Calculated properties

1. Sb16Se21S3 (P-1): r2SCAN+rVV10 (remark: without LO-TO splitting) highest phonon wavenumber at q = 0 (without LO–TO splitting) 313 cm⁻¹
2. CaScO₅As (No. 15): r2SCAN (remark: without LO-TO splitting) highest phonon wavenumber at q = 0 (without LO–TO splitting) 872 cm⁻¹
3. Ruddlesden–Popper TiPrNaO₄: r2SCAN (remark: without LO-TO splitting) highest phonon wavenumber at q = 0 (without LO–TO splitting) 909 cm⁻¹
4. SnFe₂Ba₃O₉ (No. 164): r2SCAN+U (remark: without LO-TO splitting) highest phonon wavenumber at q = 0 (without LO–TO splitting) 680 cm⁻¹
5. CrNa₃Cl₆ (No. 163): r2SCAN+U (remark: without LO-TO splitting) highest phonon wavenumber at q = 0 (without LO–TO splitting) 350 cm⁻¹
6. Pb3ZrTi2O9 (Cm): r2SCAN (remark: without LO-TO splitting) highest phonon wavenumber at q = 0 (without LO–TO splitting) 808 cm⁻¹
7. Ti₂BaO₅ (No. 12): r2SCAN (remark: has imaginary modes; without LO-TO splitting) highest phonon wavenumber at q = 0 (without LO–TO splitting) 888 cm⁻¹ [experimental value: Ti2BaO5 (C2): highest zone-centre phonon = 881.5 cm⁻¹ (confocal Raman)]
8. C₆H₁₆Cl₂N₂O₃ (No. 4): r2SCAN+rVV10 (remark: without LO-TO splitting) highest phonon wavenumber at q = 0 (without LO–TO splitting) 3371 cm⁻¹